Compound  Space group  Case  Functional  Result  lab value
Se (selenium)  C2/m, #12  -  HSE06+D3(BJ)  theoretical min. direct gap 1.101 eV  Se (P3221): smallest direct gap = 1.95 eV (at an unstated temperature)
TeS2 (tellurium disulfide)  C2, #5  -  HSE06+D3  theoretical min. direct gap 2.773 eV  -
delafossite copper indium oxide  R-3m, #166  -1.5% uniaxial strain along [11-20]  DFT (PBEsol)  theoretical min. direct gap 0.698 eV  -
NaLiSrBr4  Cm  at 1 GPa  WC  theoretical min. direct gap 4.313 eV  -
Mg3BN3 (magnesium boron nitride)  P4/mmm, #123  at 10 GPa  GLLB-SC  theoretical min. direct gap 1.856 eV  -
InAl4Sb3As2  R3m  on the lattice of GaAl4Sb3As2  HISS+SOC  theoretical min. direct gap 1.325 eV  -
RbBaSrO6I  R3  on the lattice of CsBaSrO6I  DFT (LDA)  theoretical min. direct gap 2.143 eV  -
Ca4Al6O13  I-43m  -  mBJ  theoretical min. direct gap 6.503 eV  -
Sr2ThCu2S5  C2/m, #12  -  rev-vdW-DF2  theoretical min. direct gap 1.008 eV  -
ordered Mg0.5Zn0.5O  Cmmm, #65  -  DFT (PBEsol)  theoretical min. direct gap 1.960 eV  Mg0.5Zn0.5O (alloy, P63mc): band gap = 4.5 eV (film)
ordered Mg0.2Zn0.8S0.8Te0.2  R3m, #160  -  DFT (PBEsol)  theoretical min. direct gap 0.240 eV  -
MgZn2SeTe2  Imm2, #44  +2.25% shear strain between [100] and [010]  PBEsol+D3(BJ)  theoretical min. direct gap 1.447 eV  -
Zn2GeO4 (zinc germanate)  Cmmm, #65  -  hybrid DFT (HSE06)  theoretical min. direct gap 3.070 eV  Zn2GeO4 (R-3): band gap = 4.9 eV (300 K)
Ba2HfPtO6  Fm-3m, #225  -  hybrid DFT (HSE06)  theoretical min. direct gap 3.260 eV  -
ScAlTa2O8  P2/m, #10  -  hybrid DFT (HSE06)  theoretical min. direct gap 3.870 eV  -
Ag2HgBr2I2  P1  +0.75% biaxial strain in the (010) plane  hybrid DFT (HSE06)  theoretical min. direct gap 2.295 eV  -
C5Si3  Pm, #6  -  vdW-DF2  theoretical min. direct gap 2.328 eV  -
AcAgOSe  P4/nmm, #129  +1.5% biaxial strain in the (110) plane, other dimensions held  WC  theoretical min. direct gap 0.787 eV  -
MgCdSi2P4  I-4  +1.2% biaxial strain in the (001) plane  HISS  theoretical min. direct gap 2.264 eV; strain energy per atom 1.962 meV/atom; ⟨σ∥⟩ (tension positive) 1.245 GPa  -
2H-tungsten diselenide  -  +4.5% biaxial strain in the (0001) plane  DFT (LDA)  theoretical min. direct gap 1.044 eV  unstrained WSe2 (P63/mmc): smallest direct gap = 1.69 eV (0 K, reflectance of the A exciton)
Sr2Sc2O2S3  C2/m, #12  -  DD-r²SCANH+SOC  theoretical min. direct gap 3.953 eV  -
H2GaBr5  P1, #1  -  r²SCAN+D3(BJ)  theoretical min. direct gap 3.936 eV  -
ordered AlP0.25As0.5Sb0.25  P-42m, #111  -  hybrid DFT (HSE06)  theoretical min. direct gap 1.254 eV  -
K2CdZnF6  Fm-3m  -  hybrid DFT (HSE06)  theoretical min. direct gap 5.565 eV  -